[LDA] PbSrSTe (R3m) (remark: without LO-TO splitting): highest Γ-point phonon frequency = 192 1/cm
[MACE-MPA-0+D3(BJ) (machine-learned potential)] SrSc₂HfO₆ (R3̄): elastic tensor component C44 = 55.98 GPa, Hill-averaged Poisson ratio = 0.276, polycrystalline longitudinal sound velocity = 6.462 km s⁻¹, transverse wave speed cT in a polycrystalline solid = 3.594 km s⁻¹, Debye temperature from elastic constants = 493.1 K
[PBEsol] rock-salt GaTe (Fm-3m): N(E) within ~0.2 eV of EF = 0.376 states/eV per atom, average Fermi velocity = 12.08 10⁵ m/s
[HSE06] Pt₃Pd₄ (R3): computed VBM–CBM gap = 0.00 eV
[PBEsol+SOC] GdNi₄In (F4̄3m): magnetization M = 1.15 Bohr magnetons per atom; vs observed: saturation moment per atom = 1.15 μB (powder, 2 K, SQUID magnetometry)
[HSE06] Mn₃Pt₄Cu (P4/mmm) (remark: not the ground state; doubtful: it relaxed to a cell whose proportions differ from the given one's by over 8%): N(E) within ~0.2 eV of EF = 0.209 states/eV per atom, electron spin polarization in an energy window around EF = -11.57 %, maximum local spin moment = 4.385 Bohr magnetons
[r2SCAN] melilite-type Ca₂ZnGe₂O₇ (remark: doubtful): harmonic average of the effective mass of holes over crystal directions = 1.334 m₀
[PBEsol] InYAl2N4 (P3m1), +1.5% biaxial strain in the (0001) plane (remark: without LO-TO splitting): highest Γ-point phonon frequency = 759 1/cm
[DSH] Sr₂CdO₂I₂ (C2/m): computed VBM–CBM gap = 5.11 eV
[HSE06] WMoSeTe3 (P3m1): computed Eg^dir = 0.736 eV
[MACE-MPA-0 (machine-learned potential)] TiTaW3 (Fmm2): V/N = 16.5 Å³/atom
[AM05] GaBN₂ (R3m): conduction-band effective mass = 0.43 m₀
[r2SCAN] NbRuCo2 (I4/mmm): N(E) within ~0.2 eV of EF = 0.731 states/eV per atom, average Fermi velocity = 3.425 10⁵ m/s
[r2SCAN] O (C2/m), at 3 GPa (remark: doubtful): conduction-band effective mass = 1.38 m₀
[LDA] PtLi₈ (I4/mmm) (remark: doubtful: it includes the strain energy of another functional's geometry): formation enthalpy = -0.18 eV atom⁻¹
[rMS-RPBEl] L12 Ni₃Fe (Pm3̄m), under biaxial strain of +1.5% in the (111) plane: N(E) within ~0.2 eV of EF = 0.647 states/eV per atom, average Fermi velocity = 3.642 10⁵ m/s, electron spin polarization in an energy window around EF = -57.75 %, maximum local spin moment = 3.090 Bohr magnetons, E_strain = 5.809 meV per atom, direction-averaged in-plane stress σip (positive for tension) = 6.177 GPa; vs observed: unstrained Ni3Fe (Cu3Au type (L1_2), Pm-3m): ordered moment = 2.97 μB (for Fe, 298 K, neutron diffraction and magnetization)
[HSE06] Pt₃Ni₄ (R3): formation enthalpy = -0.28 eV atom⁻¹
[rev-vdW-DF2] GePbC₂ (P3m1), pressure: 4 GPa: V/N = 14.8 Å³/atom
[BEEF-vdW] La₆GdSe₈ (Fm3̄m), under biaxial strain of -3.6% in the (001) plane: magnetization M = 0.45 Bohr magnetons per atom
[PBEsol] L1₂-ordered Pt₃Ag, +1.5% strain applied along the [111] axis: N(E) within ~0.2 eV of EF = 0.921 states/eV per atom, average Fermi velocity = 4.223 10⁵ m/s, E_strain = 2.540 meV per atom, uniaxial tensile stress (negative in compression) = 3.588 GPa
[revTPSS] V₃MoC₄ (I4/mmm) (remark: doubtful: it includes the strain energy of another functional's geometry): ΔE vs. P4/mmm order = -6.903 meV per atom
[r2SCAN+D3(BJ)] C₄H₇I₂NS₂ (Cc), pressure: 5 GPa: largest I–ligand distance in the first coordination shell = 3.006 Å, volume change = -19.46 %
[HSE06] YCoZn₄ (F4̄3m), pressure: 7.5 GPa (remark: doubtful: the gap is so narrow that the bands may be crossed or inverted): computed VBM–CBM gap = 0.05 eV
[HSE12s] ScCo₂Sn (P4/mmm), P4/mmm ordering, 33% unlike pairs (remark: doubtful: it includes the strain energy of another functional's geometry): ΔE vs. Fm3̄m order = 281.4 meV per atom